## tetragonal MgCl2 (P4_2/mnm), (001) in-plane biaxial strain of -1%
HSE06@PBE results
calculated VBM–CBM gap: 6.0 eV
measured: unstrained MgCl2 (R-3m): band gap 7.5 eV (estimated from Cl K X-ray emission and absorption spectra)

## hexagonal Ba3Rh2MnO9 (P6_3/mmc)
PBE+U results
volume per atom: 14 Å³ per atom

## hexagonal CaAgGe (P-62m), (0001) in-plane biaxial strain of +1%
vdW-DF-C09 results
volume per atom: 21 Å³ per atom

## monoclinic AuAlCl4 (C2/m), external pressure of 4 GPa
PBE+D3(BJ) results
volume per atom: 20 Å³ per atom